Simulation summary

According to GW (G₀W₀@PBE), ordered Hf0.25Ti0.25Zr0.5O2 (P-42m) (+1.5% axial strain in the [001] direction) has a calculated energy gap of 5.2 eV.
Experimentally, BiGeSbTe4 (trigonal, R-3m) has a band gap of 0.2 eV. According to HSE06, BiGeSbTe4 (R3m) (remark: doubtful: the step to a band edge, which was taken from another method's bands, may not hold here) has a calculated energy gap of 0.5 eV.
In the lab, unstrained ZrSi (B27, Pnma) shows a band gap of 0 eV (metallic, no gap). At the PBE level, zirconium monosilicide (P6_3/mmc) (+1.6% (0001) biaxial strain, out-of-plane dimension fixed) shows a calculated energy gap of 0.0 eV.
At the HSE06 level, Co3Li4MnO8 (R-3m) (biaxially strained by -3% in the (0001) plane) shows a calculated energy gap of 0.0 eV.
According to HSE06, Ge2InSbTe5 (P3m1) has a calculated energy gap of 0.0 eV.
In the lab, In0.5Ga1.5O3 (alloy) shows a band gap of 4.55 eV (film). At the HSE06@PBE level, ordered In0.5Ga1.5O3 (R3) shows a calculated energy gap of 3.8 eV.
At the LDA level, MgCd2ZnS4 (Pm) (+2.4% biaxial strain in the (001) plane, other dimensions held) shows a calculated energy gap of 1.4 eV.
At the r2SCAN level, orthorhombic lanthanum tantalate shows a calculated energy gap of 3.8 eV.
According to HSE06, CdAl2O4 (Pnma) has a calculated energy gap of 4.0 eV.
At the PBE level, BaMnSb2 (I4/mmm) (+0.5% biaxial strain in the (001) plane) shows a calculated energy gap of 0.0 eV.
At the GLLB-SC level, an isolated sheet of GeSb2SeTe3 shows a calculated energy gap of 0.6 eV.
At the LDA (VWN) level, As2Ga3Sb (P3m1) shows a calculated energy gap of 0.0 eV.
At the PBE level, AsB4N3 (P-43m) shows a calculated energy gap of 0.6 eV.
At the PBE level, GeNbS8SiY (I-4m2) (-3% (001) biaxial strain, out-of-plane dimension fixed) shows a calculated energy gap of 0.7 eV.
According to r²SCAN+rVV10, ordered GeS0.25Se0.5Te0.25 (Pm) (+1.5% strain along [100], no Poisson relaxation) has a calculated energy gap of 1.0 eV.
Measurements on unstrained MnNi (L1_0, P4/mmm) find a band gap of 0 eV (a metal, no gap). At the r2SCAN level, MnNi (P4/mmm) (in the PtMn lattice) shows a calculated energy gap of 0.0 eV.
Experiment gives RuGe0.5Si0.5 (alloy, P213) a band gap of 0.2 eV (electrical transport). According to r²SCAN+rVV10, ordered RuGe0.5Si0.5 (P2_1) has a calculated energy gap of 0.2 eV.
At the HSE06@PBE level, Mg4PbSe5 (Imm2) shows a calculated energy gap of 2.1 eV.
At the LDA level, C2K2Pt (P-3m1) shows a calculated energy gap of 0.9 eV.
According to LDA, CSiSnTi (Pmn2_1) has a calculated energy gap of 0.0 eV.
At the HSE06@PBE level, Al2CS (R3m) shows a calculated energy gap of 1.8 eV.
According to HSE06, aluminum tantalate (Cmmm) has a calculated energy gap of 3.4 eV.
Experiment gives CsSn0.5Ge0.5I3 (alloy, R3m) a band gap of 1.5 eV (film, optical absorption). At the HSE06@PBE level, ordered CsSn0.5Ge0.5I3 (P4/m) (-2% axial strain in the [100] direction) shows a calculated energy gap of 0.6 eV.
According to PBEsol, Li2NbSe2 (P-4m2) (in the Li2CrSe2 lattice) has a calculated energy gap of 0.0 eV.